Calculated properties

Crystal & Symmetry & measured & Functional & Volume [Å³ per atom] \\
\hline
orthorhombic BaSe$_4$Tm$_2$ & Pnma & volume = 27.75 Å³/atom (110 K, diffraction) & r²SCAN+rVV10 & 27.7 \\
triclinic K$_4$O$_5$U & P$\bar{1}$ & - & HSE06 hybrid DFT & 18.2 \\
orthorhombic GaSb$_3$SnZn & Imm2 & - & r2SCAN meta-GGA & 30.7 \\
hexagonal Al$_5$Ba$_3$ & P6$_3$/mmc & - & r2SCAN meta-GGA & 30.1 \\
monoclinic H$_6$NaNi$_3$ & C2/m & - & r2SCAN meta-GGA & 9.1 \\
monoclinic HfO$_6$Si$_2$ & C2/c & - & r2SCAN meta-GGA & 13.1 \\
tetragonal Al$_{32}$SeSi$_{16}$Te$_{15}$ & P$\bar{4}$ & - & HSEsol & 25.7 \\
orthorhombic Ca$_2$GeO$_4$ & Imma & Ca2GeO4 (Pnma): volume = 14.46 Å³/atom (295 K, diffraction) & r²SCAN+rVV10 & 13.2 \\
orthorhombic N$_4$WZn$_3$ & Pmm2 & - & HSE06 hybrid DFT & 12.7 \\
YAg3P2S8 & C2/c & - & r²SCAN+rVV10 & 21.7 \\
ZnSbO2Cl & P21/c & - & r²SCAN+rVV10 & 18.6 \\
trigonal O$_7$Si$_2$Tl$_6$ & P$\bar{3}$ & - & r²SCAN+rVV10 & 20.8 \\
cubic HgLu$_3$N & Pm$\bar{3}$m & - & r2SCAN meta-GGA & 19.9 \\
rhombohedral AlSbTeZn & R3m & - & HSE06+D3 & 27.8 \\
hexagonal ordered Hf$_{1.5}$Zr$_{0.5}$N & P6$_3$/mmc & - & r2SCAN meta-GGA & 15.4 \\
Ca3Ni4Cr(SO4)8 & P-1 & - & r²SCAN+U & 12.0 \\
tetragonal Ba$_4$CaO$_{15}$Ti$_5$ & P4/mmm & - & r2SCAN meta-GGA & 12.5 \\
Cu2Ga2Te3S & C2 & - & r²SCAN+rVV10 & 24.5 \\
triclinic Al$_8$As$_8$Ga$_8$NP$_7$ & P1 & - & r²SCANh & 20.7 \\
orthorhombic Bi$_2$MoO$_6$ & Cmce & Bi2MoO6 (Pca21): volume = 13.62 Å³/atom (diffraction) & r2SCAN meta-GGA & 13.4 \\
Ti3Pd4 & I4/mmm & - & r2SCAN meta-GGA & 15.6 \\
rhombohedral Bi$_2$S$_3$ & R$\bar{3}$m & Bi2S3 (Pnma): volume = 24.91 Å³/atom (diffraction) & r²SCAN+rVV10 & 26.2 \\
hexagonal LiRh & P$\bar{6}$m2 & - & r²SCAN+rVV10 & 13.0 \\
1T-MoS2 & P-3m1 & MoS2 (R3m): volume = 17.73 Å³/atom (diffraction) & optB86b-vdW & 17.6 \\
orthorhombic AlCu$_2$Zn & Pmm2 & - & r2SCAN meta-GGA & 12.8 \\
Ra3SrTi4O12 & I4mm & - & r²SCAN+rVV10 & 13.2 \\
PrTeSe$_{2}$ & Cmcm & - & r²SCAN+D4 & 27.3 \\
trigonal Hf$_3$N$_4$Sc$_2$ & P$\bar{3}$m1 & - & DFT (PBEsol) & 12.5 \\
orthorhombic Ni$_2$Rh & Immm & - & r2SCAN meta-GGA & 11.8 \\
monoclinic Ga$_3$ZnZr$_3$ & C2/m & - & r2SCAN meta-GGA & 18.3 \\
hexagonal Hf$_5$Sb$_3$ & P6$_3$/mcm & - & r2SCAN meta-GGA & 21.6 \\
orthorhombic CaO$_4$Rh$_2$ & Pnma & volume = 10.48 Å³/atom (diffraction) & r2SCAN meta-GGA & 10.8 \\